First-principles data

Formula; Space group; measured; Theory; Cell volume per atom [Å³/atom]
BaSb2O6; P-31m; volume 15.59 Å³/atom (294 K, diffraction); r2SCAN; 16
Tl3BiAu2Te4; C2/m; -; r2SCAN+rVV10; 31
SbSCl; P4/nmm; -; r2SCAN+D4; 27
Li5AuN2; C2/m; -; r2SCAN; 11
ZrCBr; C2/m; -; r2SCAN+rVV10; 19
RbTlO2; R-3m; -; r2SCAN; 17
Se2Cl2; P2/c; Se2Cl2 (P21/c): volume 29.72 Å³/atom (diffraction); r2SCAN+D4; 30
TaVRu; I4mm; -; r2SCAN; 15